According to GGA-PBE, monoclinic NbTaO5 (Cm) has a mean electron mass of 0.61 m_e. According to GGA-PBE, monoclinic TaScO4 (P21/c) (-3.6% (001) biaxial strain) has a lattice constant a of 7.183 Å, a lattice constant b of 5.007 Å, a lattice constant c of 7.814 Å, a density of 6.925 g/cm³, a mean distance to the nearest neighbour of 1.938 Å and a shortest distance from Sc to its first shell of neighbours of 2.012 Å. According to GGA-PBE, hexagonal ordered Si0.5Ge0.5 (P-6m2) has an energy of formation of 0.0 eV/atom. According to r²SCAN, FePtNi (P3m1) (-1% biaxial strain in the (0001) plane) has a density of states within about 0.2 eV of the Fermi level of 0.738 states/eV per atom, a mean Fermi velocity of 4.590 10⁵ m/s, a spin polarisation near the Fermi level of -58.94 % and a largest spin moment on one atom of 3.031 μB. According to MACE-MPA-0 (machine-learned potential), orthorhombic InLaO3 (under uniaxial strain of +1.5% in the [010] direction, other dimensions fixed) has an energy relative to the unstrained cell of 1.839 meV/atom and a uniaxial stress, positive in tension of 2.647 GPa. When PbZr0.5Ti0.5O3 (alloy, P4mm) is measured, the refractive index is 2.54 (film, ellipsometry at 633 nm). When PbZr0.5Ti0.5O3 (perovskite, P4mm) is measured, the electronic permittivity is 5.64 (film, spectroscopic ellipsometry). At the GGA-PBE level, Pb2ZrTiO6 (Pmm2) shows a lowest optical phonon at the zone centre (negative if imaginary) of 45.21 cm⁻¹, a mean electronic relative permittivity of 6.145 and a long-wavelength refractive index (mean over directions) of 2.479. At the GGA-PBEsol level, orthorhombic Ta3CN2 (Imm2) (+1% (001) biaxial strain) shows a density of states within about 0.4 eV of the Fermi level of 0.231 states/eV per atom, an energy relative to the unstrained cell of 4.397 meV/atom and a mean in-plane stress, positive in tension of 6.099 GPa. At the LDA level, rhombohedral ordered PbS0.5Se0.5 (R-3m) shows a bulk modulus of 62 GPa. At the rVV10 level, monoclinic CoPS3 (C2/m) shows a mean distance from the Co site to its 6 nearest neighbours of 2.382 Å. At the MACE-MPA-0 (machine-learned potential) level, orthorhombic InSc4YN6 (Amm2) shows a volume of 14 Å³/atom. In the lab, AlScO3 (Pnma) at ambient pressure shows a volume of 9.30 Å³/atom (293 K, diffraction). At the GGA-PBEsol level, rhombohedral AlScO3 (R32) (at a pressure of 8 GPa) shows a volume of 10 Å³/atom. At the PET-OMat-S (machine-learned potential) level, cubic Ru3GaC (Pm-3m) (in the unit cell of ZrRu3C) shows a shear modulus (Hill average) of 110.3 GPa, a Young's modulus (Hill average) of 277.9 GPa, an elastic constant C11 of 395.0 GPa, an elastic constant C12 of 91.11 GPa, an elastic constant C44 of 88.87 GPa and a Poisson's ratio (Hill average) of 0.259. At the LDA level, hexagonal ordered InTe0.5Se0.5 (P-6m2) shows a volume of 31 Å³/atom. Measurements on SnO2 (P42/mnm) find a band gap of 3.5 eV (n-type electrode). At the GW (G₀W₀@PBE) level, SnO2 (P42/nmc) shows a theoretical band gap of 1.8 eV. According to SevenNet-l3i5 (machine-learned potential), orthorhombic ordered CsNbI1.5Br1.5 (Amm2) has a volume of 40 Å³/atom. According to GGA-PBEsol, tetragonal ordered Ba0.5Ca0.5TiO3 (P4/mmm) has a density of 5.124 g/cm³, a mean distance to the nearest neighbour of 2.097 Å, a lattice constant a of 3.914 Å, a lattice constant c of 7.810 Å and a mean distance from the Ba site to its 12 nearest neighbours of 2.817 Å. Measurements on unstrained CrB (orthorhombic, Bf type, Cmcm) find a band gap of 0 eV (metallic, no gap). According to GGA-PBEsol, tetragonal CrB (I41/amd) (-1.5% uniaxial strain along [100], other dimensions held) has a theoretical band gap of 0.0 eV. According to SevenNet-l3i5 (machine-learned potential), TiNbSi2 (R-3m) (remark: doubtful: it relaxed to a cell whose proportions differ from the given one's by over 8%) has a lowest optical phonon at the zone centre (negative if imaginary) of 182.1 cm⁻¹. According to GGA-PBE, cubic Hf5SiN8 (F-43m) (remark: doubtful) has a mean electronic relative permittivity of 9.443 and a long-wavelength refractive index (mean over directions) of 3.073. When Bi2Se3 (R-3m) is measured, the highest zone-centre phonon is 178.2 cm⁻¹ (rhombohedral tetradymite, single crystal, 10 K, Raman scattering). At the PET-OMat-S+D3(BJ) (machine-learned potential) level, paraguanajuatite (Bi2Se3) (remark: without LO-TO splitting) shows a top optical phonon of 178 cm-1. At the GGA-PBEsol level, InAlP2 (P-4m2) (-0.5% uniaxial strain along [001]) shows a mean transverse strain of 0.174 %. According to PBE+U, orthorhombic FeHgNa2F7 (Ima2) has an energy of formation of -2.5 eV/atom. According to SevenNet-l3i5 (machine-learned potential), rhombohedral ordered Cd0.25Zn0.75S0.25Se0.75 (R3m) has a lowest optical phonon at the zone centre (negative if imaginary) of 53.61 cm⁻¹. As measured, GaSe (P-6m2) has a bulk modulus of 28.6 GPa (the Reuss average, which is a lower bound, from measured elastic constants). According to PBE+D3(BJ), beta-GaSe (P63/mmc) has a bulk modulus of 31 GPa.